cubic LuH<sub>2</sub> / WC (remark: without LO-TO splitting) / highest zone-center phonon 1237 cm⁻¹; vs expt.: highest zone-centre phonon 1200 cm⁻¹ (powder, Raman spectroscopy)
Hg2ZnS2Se in Imm2 / PET-OMat-S (machine-learned potential) (remark: without LO-TO splitting) / highest zone-center phonon 285 cm⁻¹
rhombohedral GeTe, +2% (0001) biaxial strain / PET-OMat-S (machine-learned potential) (remark: without LO-TO splitting) / highest zone-center phonon 138 cm⁻¹; vs expt.: unstrained GeTe (rhombohedral, R3m): highest zone-centre phonon 122 cm⁻¹ (A1 mode, Raman)
cubic SrTiO<sub>3</sub> / PBEsol (remark: without LO-TO splitting) / highest zone-center phonon 533 cm⁻¹; vs expt.: highest zone-centre phonon 546.1 cm⁻¹ (cubic perovskite, single crystal, 300 K, FTIR reflectivity)
TiO<sub>2</sub> in Fd-3m, -1.5% (110) biaxial strain / PBEsol (remark: without LO-TO splitting) / highest zone-center phonon 1004 cm⁻¹; vs expt.: unstrained TiO2 (rutile, P42/mnm): highest zone-centre phonon 24.78 THz (B2g mode, Raman scattering)
GaSb-I / PBE (remark: without LO-TO splitting) / highest zone-center phonon 218 cm⁻¹; vs expt.: highest zone-centre phonon 226 cm⁻¹ (by Raman scattering, on a bulk sample)
GaAlAsSb in P3m1, at a pressure of 1.5 GPa / PBE (remark: without LO-TO splitting) / highest zone-center phonon 322 cm⁻¹
KLaSn<sub>2</sub>O<sub>6</sub> in P4/mmm / PBEsol (remark: without LO-TO splitting) / highest zone-center phonon 732 cm⁻¹
Ba2LaCu2BiO7 in Pmm2 / MACE-MPA-0 (machine-learned potential) (remark: without LO-TO splitting) / highest zone-center phonon 518 cm⁻¹
RbN<sub>2</sub> in I4/mmm, +0.75% (100) biaxial strain / LDA (remark: without LO-TO splitting) / highest zone-center phonon 1947 cm⁻¹
Li<sub>2</sub>O in Fm-3m, +1% (111) biaxial strain / rigid-ion Morse (force field) (remark: without LO-TO splitting) / highest zone-center phonon 559 cm⁻¹; vs expt.: unstrained Li2O (antifluorite, Fm-3m): highest zone-centre phonon 520 cm⁻¹ (powder, Raman spectroscopy)
Mn<sub>3</sub>Co in Cmmm / SevenNet-l3i5 (machine-learned potential) (remark: without LO-TO splitting) / highest zone-center phonon 342 cm⁻¹
Al<sub>5</sub>GaN<sub>4</sub>As<sub>2</sub> in P31m / PBEsol (remark: without LO-TO splitting) / highest zone-center phonon 719 cm⁻¹
GeSi7 in Pmm2, at 3 GPa / PBEsol (remark: without LO-TO splitting) / highest zone-center phonon 518 cm⁻¹
ThRu<sub>2</sub>Ga<sub>2</sub> in I4/mmm / PET-OMat-S (machine-learned potential) (remark: without LO-TO splitting) / highest zone-center phonon 269 cm⁻¹
w-BN in P6<sub>3</sub>mc, +1.2% (0001) biaxial strain / PBE+D4 (remark: without LO-TO splitting) / highest zone-center phonon 1106 cm⁻¹; vs expt.: unstrained BN (hexagonal, P63/mmc): highest zone-centre phonon 1370 cm⁻¹ (Lorentz oscillator parameters from literature infrared data)